Calculated properties

Crystal, Symmetry, System, Functional, Remark, Result, experimental value
MnTlAl2, I4/mmm, -, DFT (PBEsol), not the ground state, average DOS within approximately ±0.2 eV of the Fermi level 0.431 states/eV per atom; ⟨v_F⟩ 4.396 10⁵ m/s; spin polarization ratio near the Fermi energy 20.39 %; G_Hill 27.79 GPa; VRH Young's modulus 74.49 GPa; single-crystal elastic constant C11 126.9 GPa, -
BeCdHg3S5, #160, -, DFT (PBEsol), doubtful: the gap is so narrow that the bands may be crossed or inverted, computed band-gap energy 0.14 eV, -
ScMnAsO, P4/nmm, +1% biaxial strain in the (001) plane, DFT (r2SCAN), -, net magnetization 0.96 μ_B/atom, -
Ba3SrCo2Pd2N2, Fmmm, -, DFT (r2SCAN), -, heat of formation -0.45 eV/atom, -
SnTiO3, P21/m, -, r²SCAN+rVV10, -, shortest center-to-vertex distance in the Sn coordination polyhedron 2.102 Å; longest Sn–X distance (X = first-shell neighbor) 2.246 Å, -
MgZnO2, #12, under 2.5 GPa pressure, DFT (r2SCAN), -, longest Zn–X distance (X = first-shell neighbor) 2.129 Å; relative volume change -1.325 %, -
Fr2NaGaCl5F, #107, -, N12, -, average high-frequency dielectric constant 2.844; isotropically averaged refractive index n(λ → ∞) 1.686; double refraction (n_e − n_o) -0.025, -
wurtzite ZnS, -, +2.25% [1-100]/[0001] shear strain, DFT (PBEsol), -, energy difference ΔE with respect to the unstrained lattice 0.857 meV atom⁻¹; τ 0.641 GPa, -
LiCrBr4, I-4, -, DFT (PBEsol), -, average volume per atom 28.9 Å³ per atom, -
LaYInAl, #216, -, rev-vdW-DF2, -, average volume per atom 27.2 Å³ per atom, -
MgCdSi2As4, #82, "+2.4% strain along [110], no Poisson relaxation", DFT (r2SCAN), without LO-TO splitting, maximum zone-center phonon frequency (no LO-TO splitting) 383 cm⁻¹, -
NaRhS2, #164, -, PBEsol on HSE06 bands+SOC, -, directionally averaged hole mobility at 300 K 17.79 cm²/(V s); in-plane (ab) hole mobility at 300 K 21.67 cm²/(V s); 300 K hole mobility along the crystallographic c axis 10.04 cm²/(V s), -
ZrVGa, #139, -, DFT (PBEsol), -, lowest q = 0 optical phonon frequency ν_opt (minus sign if imaginary) 112.5 cm⁻¹, -
La2Ir2Cu, #71, -, DFT (PBEsol), without LO-TO splitting, maximum zone-center phonon frequency (no LO-TO splitting) 219 cm⁻¹, -
BaCd2, #227, lattice fixed to that of BaIn2, LAK, -, average DOS within approximately ±0.2 eV of the Fermi level 0.939 states/eV per atom, -
La2AlGa, #38, -, DFT (r2SCAN), -, average DOS within approximately ±0.2 eV of the Fermi level 0.796 states/eV per atom; ⟨v_F⟩ 2.194 10⁵ m/s, -
InGaN2, R-3m, -0.8% biaxial strain in the (10-10) plane, PET-OMAD-S (machine-learned potential), -, average volume per atom 10.9 Å³ per atom, -
RbSnAlF6, #1, lattice fixed to that of CsSnAlF6, DD-r²SCANH, -, computed minimum direct energy gap 8.608 eV, -
In4AlAs2Sb3, #8, -, DFT (r2SCAN), -, frequency of the highest optical mode at Γ in the computed cell 307.4 cm⁻¹, -
wolframite-type MgWO4, P2/c, -1% biaxial strain in the (001) plane, mBJ, -, computed band-gap energy 4.58 eV, "MgWO4 (P2/c): optical gap 4.17 eV (at an unstated temperature, by ultraviolet–visible spectroscopy, on a sample made by solid-state reaction)"
Ru2AuGa4, #139, -, rev-vdW-DF2, -, average DOS within approximately ±0.2 eV of the Fermi level 0.516 states/eV per atom, -
Sc3SeTe2, Immm, -, MACE-MPA-0 (machine-learned potential), -, heat of formation -1.29 eV/atom, -
Rb2ZnBr4, #139, -, DFT (PBEsol), -, computed minimum direct energy gap 2.626 eV, -
Sr2PdPtCd6, #38, -, DFT (r2SCAN), -, average volume per atom 24.7 Å³ per atom, -
Cd6Te5Se, #8, biaxially strained by +0.75% in the (010) plane, SCAN, -, computed band-gap energy 0.71 eV, -
LaPt4Ag, #187, -, AM05+SOC, doubtful: it includes the strain energy of another functional's geometry, heat of formation -0.57 eV/atom, -
LiNbF6, #225, -, SevenNet-l3i5+D3(BJ) (machine-learned potential), without LO-TO splitting, maximum zone-center phonon frequency (no LO-TO splitting) 677 cm⁻¹, -
CuAgZnGeS4, #82, +2.25% [110]/[001] shear strain, hybrid DFT (HSE06), -, computed band-gap energy 1.60 eV, -
Au2ZnGeTe4, #121, -, rev-vdW-DF2, -, average DOS within approximately ±0.2 eV of the Fermi level 0.325 states/eV per atom, -
CaVO3, Cmcm, -, PBEsol+U, -, largest local magnetic moment (spin contribution) 1.061 μ_B, -
InGaPSb, #25, biaxially strained by +1% in the (100) plane, MS0, -, computed band-gap energy 0.00 eV, -
Au4SnSiS6, #8, -, DFT (r2SCAN), -, D_calc 6.151 g cm⁻³; avg. NN distance r_NN 2.249 Å; lattice parameter a 7.976 Å; b-axis length 12.36 Å; c lattice constant 6.171 Å; lattice angle β of the conventional cell 90.61 deg, -